monoclinic Bi1 Sb2 Sc1 Se3 Te3 in Pm, atomically thin sheet, 1 layer by r²SCAN+rVV10 => theoretical band gap 1.0 eV
monoclinic Al5 As2 Ga1 P4 in Cm by r²SCAN => theoretical band gap 0.0 eV
triclinic Al2 As2 Ga1 P1 in P1 by r²SCAN => theoretical band gap 1.7 eV
GeSiO4 in Cmmm, (010) surface, 6.1 Å film by HSE06@PBE => theoretical band gap 4.4 eV
CuPt-ordered GaAlAs₂, (112̄0) facet, 10.1 Å film by PBE+D3(BJ) => theoretical band gap 0.9 eV
hexagonal O2 Sn1 in P6₄22 by LDA => theoretical band gap 1.9 eV; vs measured: O2 Sn1 (P42/mnm): band gap = 3.5 eV (approximate)
rhombohedral Sb2 Se1 Te2 in R3m, atomically thin sheet, 2 layers by HSE06@PBE => theoretical band gap 0.6 eV; vs measured: bulk Sb2 Se1 Te2 (R-3m): band gap = 0.34 eV (296 K, optical transmission)
alpha-cristobalite GeO2 in P41212 by HSE06@PBE => theoretical band gap 5.3 eV; vs measured: GeO2 (amorphous): optical gap = 5.6 eV (absorption edge, fused glass)
monoclinic Hf1 O4 Zr1 in P2₁/m, (0 1 0) facet, 7.1 Å film by HSE06@PBE => theoretical band gap 5.4 eV
CV2 in Pbcn, (010) surface, 5.7 Å film by PBE => theoretical band gap 0.0 eV; vs measured: bulk VC0.5 (alloy, orthorhombic, Pbcn): band gap = 0 eV (a metal, no gap)
cubic Ba3 S4 Sr1 in Pm3̄m by PBE+D3 (remark: doubtful) => theoretical band gap 2.2 eV
orthorhombic S1 Se1 Sn2 in Pmc2₁ by HSE06@PBE => theoretical band gap 1.0 eV